| Compound | Symmetry | System | lab value | Theory | Remark | V/N [A^3/atom] |
|---|---|---|---|---|---|---|
| KF | Fm-3m | on the r2SCAN structure | volume = 19.11 Å³/atom (diffraction) | AFQMC | in a supercell of 8 atoms, carried to the infinite crystal by the RPA | 19 |
| rock-salt ThC | Fm-3m | - | - | vdW-DF-cx | - | 19 |
| α-Sm | R-3m | - | volume = 33.12 Å³/atom (diffraction) | r²SCAN0 | - | 36 |
| wurtzite InN | P63mc | - | volume = 15.39 Å³/atom (diffraction) | PBEsol, at 300 K with vibrations, on the crystal relaxed again in that | - | 16 |
| LiV₃O₈ | P2₁/m | - | volume = 11.48 Å³/atom (diffraction) | LAK | - | 11 |
| marcasite-type OsP₂ | Pnnm | - | volume = 14.45 Å³/atom (120 K, diffraction) | vdW-DF-cx | - | 15 |
| CeRu₂Si₂ | I4/mmm | - | volume = 17.15 Å³/atom (diffraction) | revTPSS | - | 17 |
| BaMn₂P₂ | I4/mmm | - | volume = 21.29 Å³/atom (diffraction) | B3LYP | - | 23 |